DFT results

Within PBEsol, CdI2-type palladium ditelluride (uniaxial [0001] strain of -2.25%) (remark: without LO-TO splitting) is found to have a highest zone-center phonon frequency of 184 cm-1. Ta2NbAsSb2 in Amm2 was studied in r²SCAN (remark: without LO-TO splitting), where its highest zone-center phonon frequency equals 242 cm-1. ZrSi4C2Ge3 in Imm2 was studied in PBEsol (remark: without LO-TO splitting), where its highest zone-center phonon frequency equals 798 cm-1. Within HSE06, Cu2SiSe3 in Cc (remark: without LO-TO splitting) is found to have a highest zone-center phonon frequency of 451 cm-1. MgAu2Sn in Pm was studied in PBEsol (remark: without LO-TO splitting), where its highest zone-center phonon frequency equals 204 cm-1. ZrTe2 in R-3m was studied in rVV10 (remark: without LO-TO splitting), where its highest zone-center phonon frequency equals 209 cm-1. Within PBEsol, Sr2NiAuN in P4/mmm (remark: without LO-TO splitting) is found to have a highest zone-center phonon frequency of 775 cm-1. Within PET-OMAD-S (machine-learned potential), PtRh3 in Cmmm (on the lattice of PtPd3) (remark: without LO-TO splitting) is found to have a highest zone-center phonon frequency of 204 cm-1. Within r²SCAN, AgSc2AsSe2 in I-4m2 (remark: without LO-TO splitting) is found to have a highest zone-center phonon frequency of 278 cm-1. Within r²SCAN, calcium lead hafnium oxide (CaPbHf2O6) in Imm2 ((100) in-plane biaxial strain of +3%, no out-of-plane cell relaxation) (remark: without LO-TO splitting) is found to have a highest zone-center phonon frequency of 751 cm-1. Within r²SCAN, CsRb2At3 in P-3m1 ((0001) plane strained biaxially by -0.5%) (remark: without LO-TO splitting) is found to have a highest zone-center phonon frequency of 81 cm-1. Within PBEsol, delta-AuSn in P6_3/mmc ((0001) plane strained biaxially by -2.4%) (remark: without LO-TO splitting) is found to have a highest zone-center phonon frequency of 150 cm-1. niobium titanium silicide (NbTiSi2) in Amm2 was studied in HSE06 (remark: without LO-TO splitting), where its highest zone-center phonon frequency equals 464 cm-1. Within PET-OMAD-S (machine-learned potential), ScAgZnAl intermetallic in F-43m (remark: without LO-TO splitting) is found to have a highest zone-center phonon frequency of 243 cm-1. Within HSE06, ScNbMoGa in P4mm (-0.5% biaxial strain in the (110) plane) (remark: without LO-TO splitting) is found to have a highest zone-center phonon frequency of 284 cm-1. Ba5Se4Te in I4/m was studied in PET-OMat-S+D3(BJ) (machine-learned potential) (remark: without LO-TO splitting), where its highest zone-center phonon frequency equals 135 cm-1. Within r²SCAN, gallium cobalt fluoride (GaCoF6) in R-3 (remark: doubtful: the run may have ended in a false, metastable or unconverged electronic or spin state; without LO-TO splitting) is found to have a highest zone-center phonon frequency of 641 cm-1. Within PBEsol, B3N2As in I-4m2 (at p = 7.5 GPa) (remark: without LO-TO splitting) is found to have a highest zone-center phonon frequency of 1015 cm-1. Within rVV10, palladium diselenide in P2_1/c ((001) plane strained biaxially by -1%) (remark: without LO-TO splitting) is found to have a highest zone-center phonon frequency of 232 cm-1. In the lab, unstrained PdSe2 (orthorhombic puckered pentagonal layered, Pbca) shows a highest zone-centre phonon of 271.5 cm⁻¹ (300 K, Raman). KNaTeBr6 in P312 (uniaxial [11-20] strain of +1%) was studied in PBEsol (remark: without LO-TO splitting), where its highest zone-center phonon frequency equals 198 cm-1. MgHg2SSe2 in Immm was studied in PET-MAD-S 1.6 (machine-learned potential) (remark: without LO-TO splitting), where its highest zone-center phonon frequency equals 218 cm-1. HfIr3 in Pm-3m (+2.25% shear strain between [001] and [110]) was studied in r²SCAN (remark: without LO-TO splitting), where its highest zone-center phonon frequency equals 179 cm-1. Within PET-OMAD-S (machine-learned potential), silver copper oxide (AgCuO2) in Pmmm (remark: without LO-TO splitting) is found to have a highest zone-center phonon frequency of 536 cm-1. rock-salt zinc sulphide in Fm-3m was studied in PBEsol (remark: without LO-TO splitting), where its highest zone-center phonon frequency equals 109 cm-1. When ZnS (F-43m) is measured, the highest zone-centre phonon is 276.9 cm⁻¹ (inelastic neutron scattering at room temperature).